carbon (space group Fd-3m, cubic); HSE06; calculated energy gap: 5.32 eV [measured: band gap = 5.5 eV (diamond, 298 K)]
fluorite-type barium chloride; GW (G0W0@PBE); calculated energy gap: 7.73 eV
InGaZnO4 (space group R3m); LDA; calculated energy gap: 1.21 eV [measured: InGaZnO4 (R-3m): band gap = 3.27 eV (powder, optical gap)]
PbSnSeTe (space group P4/mmm, tetragonal), +1% uniaxial strain along [110]; PBEsol; calculated energy gap: 0.00 eV
PbWSe4 (space group I41/a, tetragonal); HSE06@PBE; calculated energy gap: 0.84 eV
TaMoRu3Co3 (space group P4mm, tetragonal); PBEsol; calculated energy gap: 0.00 eV
InAl2N3 (space group Cm, monoclinic), -1.2% biaxial strain in the (010) plane; PBE0@PBE; calculated energy gap: 3.66 eV
PbZnNCl (space group P3m1, trigonal), +3% biaxial strain in the (0001) plane; GW (G0W0@PBE); calculated energy gap: 2.27 eV
Li2CdSiS4 (space group I-4, tetragonal); HSE06@PBE; calculated energy gap: 4.15 eV [measured: Li2CdSiS4 (orthorhombic, Pmn21): band gap = 3.76 eV]
Zn2SSe (space group P-6m2), at 4 GPa; PBE+D2; calculated energy gap: 0.00 eV
CuTi (space group Pm-3m, cubic), on the lattice of CuZr; PBE; calculated energy gap: 0.00 eV
CoNiAl2 (space group P4/mmm, tetragonal); revTPSS; calculated energy gap: 0.00 eV